{"compound": "CsBi3Se5", "space_group": "Pnma", "method": "PBE+D3", "ΔE_f [eV/atom]": -0.60}
{"compound": "orthorhombic diruthenium trisilicide", "method": "optB88-vdW", "unit-cell parameter a [angstrom]": 11.184, "lattice parameter b [angstrom]": 9.020, "cell length c [angstrom]": 5.592, "measured": "a = 10.991, b = 8.905, c = 5.495 Å (diffraction, on the paper's own axes)"}